With HSE06@PBE, we obtain for tetragonal NaAgB₂S₄ (space group I422, No. 97) a calculated direct gap E_g,dir of 2.972 eV.
With r2SCAN+rVV10, we obtain for rock-salt LaN (space group Fm-3m) (-1.2% uniaxial strain along [001]) a V/N of 18.4 A^3/atom. When unstrained LaN (Fm-3m) is measured, the volume is 18.62 Å³/atom (diffraction).
Calculations on hexagonal BaLu₂Ta (space group P6̄m2, No. 187) with PBEsol yield a V/N of 27.7 A^3/atom.
With PBE, we obtain for monoclinic Lu₄AlNbO₁₀ (space group Cc, No. 9) (-1.2% biaxial strain in the (100) plane) a calculated direct gap E_g,dir of 3.514 eV.
Calculations on tetragonal Dy₂ScFe₂ (space group P4/mbm, No. 127) with PBE yield a unit cell dimension a of 7.066 Å and a unit-cell parameter c of 4.218 Å.
Calculations on Fe2CoNi2 (space group R-3m) (-1.5% biaxial strain in the (0001) plane) with PBEsol yield a V/N of 10.5 A^3/atom.
With SevenNet-l3i5 (machine-learned potential), we obtain for orthorhombic WMoMnB₂ (space group Cmmm, No. 65) a bulk modulus B of 302 GPa.
With PBE, we obtain for rhombohedral In₄NPAs₂ (space group R3m, No. 160) a V/N of 25.2 A^3/atom.
Calculations on a freestanding sheet of Ge₂MoCrTe₆ (+0.5% uniaxial strain in its plane, at right angles to a shortest lattice vector) with PW91 yield a largest single-site spin moment (m_max) of 3.334 μ_B, an E(ε) − E(0) of 0.172 meV/atom and a uniaxial stress (tension positive) of 0.273 N/m.
With PET-OMat-S (machine-learned potential), we obtain for orthorhombic MnTa₂NbO₈ (space group Imm2, No. 44) (remark: not the ground state; without LO-TO splitting) a highest-frequency Γ mode without LO–TO splitting of 791 cm-1.
Calculations on monoclinic Sb₄S₃Se₃ (space group Pm, No. 6) with r2SCAN+D3(BJ) yield a distance from sulfur to the closest atom in its first coordination shell of 2.461 Å and a longest center-to-vertex distance in the S coordination polyhedron of 2.696 Å.
Calculations on TaW4Mo3 (space group Cmmm) with revTPSS yield a V/N of 15.8 A^3/atom.
Calculations on trigonal Hg₃Zn₃SeTe₅ (space group P3m1, No. 156) (+1.5% biaxial strain in the (0001) plane) with r²SCAN yield a V/N of 31.6 A^3/atom.
Calculations on rhombohedral BiSbSe₂Te (space group R3m, No. 160) with LDA yield a frequency of the lowest Γ-point optical mode (negative values denote imaginary frequencies) of 52.40 cm-1.
Calculations on orthorhombic V₂NbMoO₈ (space group Cmmm, No. 65) (+0.8% uniaxial strain along [001]) with PBEsol yield a density of states within about 0.4 eV of the Fermi energy of 0.515 states/eV per atom, a spin polarization near E_F of 44.04 %, a largest single-site spin moment (m_max) of 1.313 μ_B, an E(ε) − E(0) of 0.465 meV/atom and a uniaxial stress σ (positive in tension) of 2.063 GPa.
With HSE06@PBE, we obtain for trigonal WMo₃S₄Se₄ (space group P3m1, No. 156) a calculated band gap of 0.95 eV.
Calculations on a freestanding sheet of Hf₃Se₅Te (+1.6% uniaxial strain along a shortest lattice vector, other dimensions held) with LDA yield a CBM depth below vacuum of 5.18 eV.
Calculations on tetragonal MgZnO₂ (space group P4/mmm, No. 123) (-3% uniaxial strain along [110]) with PBE yield a V/N of 9.8 A^3/atom.
Calculations on rhombohedral Li₂TiTeO₆ (space group R3, No. 146) with r²SCAN (remark: doubtful: two programs disagree under PBEsol) yield a hole effective mass (harmonic mean over directions) of 2.312 m₀.
Calculations on monoclinic Ru₃NiSi₄ (space group Pm, No. 6) (-2.4% biaxial strain in the (100) plane) with PBEsol yield a unit cell dimension a of 5.750 Å, a unit-cell parameter b of 2.882 Å, a unit-cell parameter c of 6.087 Å, a crystal density of 7.808 g/cm^3, a mean nearest-neighbour distance of 2.371 Å and a distance from ruthenium to the closest atom in its first coordination shell of 2.376 Å.
Calculations on cubic Ag (space group Fm3̄m, No. 225) with PET-OMat-S (machine-learned potential) yield a total-energy difference E − E_R3̄m of 0.07 meV/atom.
With PBEsol, we obtain for trigonal Cd₂AsCl (space group P3m1, No. 156) a formation enthalpy of -0.33 eV atom⁻¹.
Calculations on tetragonal FeCo₂Ni (space group P4/mmm, No. 123) (-2% uniaxial strain along [100]) with PET-OMat-S (machine-learned potential) yield an E(ε) − E(0) of 1.539 meV/atom and a uniaxial stress σ (positive in tension) of -2.202 GPa.
Calculations on tetragonal Ba₂FeTaO₆ (space group P4/mmm, No. 123) (-1.5% uniaxial strain along [110]) with r²SCAN (remark: not the ground state) yield a unit cell dimension a of 4.003 Å, a unit-cell parameter c of 8.366 Å, a crystal density of 7.527 g/cm^3, a mean nearest-neighbour distance of 2.143 Å, a distance from tantalum to the closest atom in its first coordination shell of 1.969 Å and a longest center-to-vertex distance in the Ta coordination polyhedron of 2.001 Å.
Calculations on monoclinic GeSi₂N₄ (space group Pm, No. 6) (+2% biaxial strain in the (001) plane) with HSE06@PBE yield a calculated direct gap E_g,dir of 4.833 eV.
Calculations on tetragonal Cd₃S₂Se (space group I4̄m2, No. 119) with PBEsol yield a bulk modulus B of 58 GPa.
Calculations on YAgO2 (space group P63/mmc) (+1.2% biaxial strain in the (0001) plane) with optB88-vdW yield a V/N of 17.0 A^3/atom.
With SevenNet-0 (machine-learned potential), we obtain for FeB-type YNi (space group Pnma) (+1.5% biaxial strain in the (100) plane) an E(ε) − E(0) of 1.906 meV/atom and a mean in-plane normal stress in the tension-positive convention of 1.004 GPa.
Calculations on monoclinic SiGe (space group P2₁/m, No. 11) (+2.4% biaxial strain in the (001) plane, other dimensions held) with GFN1-xTB (tight binding) yield an E(ε) − E(0) of 13.91 meV/atom and a mean in-plane normal stress in the tension-positive convention of 3.732 GPa.
Calculations on 3C-SiC (-1% uniaxial strain along [001]) with HSE06@PBE yield a calculated direct gap E_g,dir of 5.737 eV. When unstrained SiC (cubic, F-43m) is measured, the smallest direct gap is 6.0 eV (300 K).
With PBE, we obtain for trigonal ScAlN₂ (space group P3m1, No. 156) a frequency of the lowest Γ-point optical mode (negative values denote imaginary frequencies) of 201.7 cm-1.
Calculations on CuAu-type InGaP₂ (+2% biaxial strain in the (001) plane, other dimensions held) with HSE06@PBE yield a calculated band gap of 1.23 eV. In experiments on unstrained InGaP2 (phase not stated), the band gap is 1.8 eV.